First-principles data

gas-phase reaction FeCp(SiH3)(CO)2 → Fe(SiH3)(CO)2 + Cp / a collision-limit estimate on r²SCAN-D4//PBE0-D3(BJ) (remark: not checked against measurements; a ground state's spin is unsure) / maximum possible log10 k∞ at 200 °C, k∞ in s⁻¹ -25.3 / maximum possible log10 k∞ at 300 °C, k∞ in s⁻¹ -17.2 / maximum possible log10 k∞ at 400 °C, k∞ in s⁻¹ -11.5
ZrAl3-type Pd<sub>3</sub>Tl / DFT (r2SCAN) / cell length a 4.139 Å / lattice parameter c 15.440 Å [expt.: a = 4.107, c = 15.303 Å (X-ray and neutron powder diffraction)]